C2H4CuN8O2 (P-1): theory against experiment

Volume
- measured: 9.86 Å³/atom (173 K, diffraction)
- calculated, r2SCAN+rVV10: 9.41 Å³/atom